Computed values

crystal  space group  system  method  remark  result  experimental value
Mg2HgTe3  Cc, no. 9  Ag_Mg defect (site 1 of 2), 25% Ag-doped  r²SCAN  -  lattice constant a 7.935 Å; lattice constant b 13.69 Å; lattice constant c 8.000 Å; mean distance from the doped site to its 4 nearest neighbours 2.767 Å; change in volume per atom -1.185 %  -
YAlSi2  P-3m1, no. 164  neutral Va_Si defect (4-fold site), 32-atom supercell, elemental reference states  PET-MAD-S 1.6 (machine-learned potential)  -  formation energy 1.34 eV  -
PoSe3  Im-3m, no. 229  -  r²SCAN  -  formation energy 0.18 eV/atom  -
Ti4InSnC2  P-6m2, no. 187  -  HISS  -  density of states within about 0.4 eV of the Fermi level 0.302 states/eV per atom  -
t-hafnium(IV) oxide  -  -  PBEsol  -  volume 11.0 Å³/atom  HfO2 (P21/c): volume = 11.53 Å³/atom (diffraction)
ZrCo3Si2  P6/mmm, no. 191  neutral Va_Co defect, 36-atom supercell, elemental reference states  PBEsol  -  formation energy 2.16 eV  -
NbCo (001)  Pnma, no. 62  10.0 Å slab  HISS  -  computed band gap 0.00 eV  -
Ga2PBi (110)  I-42d, no. 122  10.4 Å slab  HISS  -  ionization potential 5.14 eV  -
Ti2NbIn  Cmcm, no. 63  -  PBEsol  -  formation energy -0.18 eV/atom  -
Ti3AlB4  Pmmm, no. 47  In_Al defect, 1 in every 4 substituted  OFR2  -  substitution energy 1.00 eV  -
RuCoNi2 (11-20)  P-6m2, no. 187  7.6 Å slab  HISS  -  computed band gap 0.00 eV  -
Ba8Mg  I4/mmm, no. 139  -  r²SCAN  -  formation energy 0.02 eV/atom  -
V2Al3  P4132  (001) surface, 6.6 Å film  r2SCAN+D3(BJ)-ATM  -  density of states within about 0.2 eV of the Fermi level 0.871 states/eV per atom  -
BaSrSi (110)  F-43m, no. 216  5.5 Å slab  LDA  -  electron affinity 1.20 eV  -
Y6ScInN8  P2/m, no. 10  O_N defect (site 3 of 4), 1 in every 16 substituted  r²SCAN  -  lattice constant a 5.898 Å; lattice constant b 3.414 Å; lattice constant c 11.26 Å; mean distance from the doped site to its 6 nearest neighbours 2.438 Å; change in volume per atom -0.328 %  -
zinc monoselenide (100)  P42/mnm, no. 136  10.3 Å slab  PBEsol  -  ionization potential 5.76 eV  ZnSe (F-43m): ionisation energy = 6.7 eV (approximate)
YTiPt  P-62m, no. 189  -  HSE06  -  density of states within about 0.4 eV of the Fermi level 0.605 states/eV per atom  -
HfTiMoCu  P4mm, no. 99  -  MACE-MPA-0 (machine-learned potential)  without LO-TO splitting  highest zone-center phonon 214 cm-1  -
Mg6Ga2N (111)  Fm-3m, no. 225  5.0 Å slab  r²SCAN  -  work function 3.99 eV  -
Ga4N3As  Cm, no. 8  Pb_Ga defect (next to 3 N), 1 in every 16 substituted  OFR2  -  density of states within about 0.4 eV of the Fermi level 0.098 states/eV per atom  -
Ta4Ir4Al7Pb  C2/m, no. 12  dopants on mutually distant sites  r²SCAN  -  shortest distance between the two Pb atoms 4.577 Å  -
Hf3Te  I-4  -  AM05  doubtful: it includes the strain energy of another functional's geometry  formation energy -0.39 eV/atom  -
CrPd6Sn  P4/mmm, no. 123  neutral Pd_Cr defect, 32-atom supercell, elemental reference states  LDA  doubtful: it includes the strain energy of another functional's geometry  formation energy -0.19 eV  -
Ra4Mg4Sb3PH4  P3m1, no. 156  -  PET-MAD-S 1.6 (machine-learned potential)  -  shear modulus (Hill average) 17.70 GPa; Young's modulus (Hill average) 45.64 GPa; elastic constant C11 70.91 GPa; elastic constant C12 28.80 GPa; elastic constant C13 24.32 GPa; elastic constant C33 41.90 GPa  -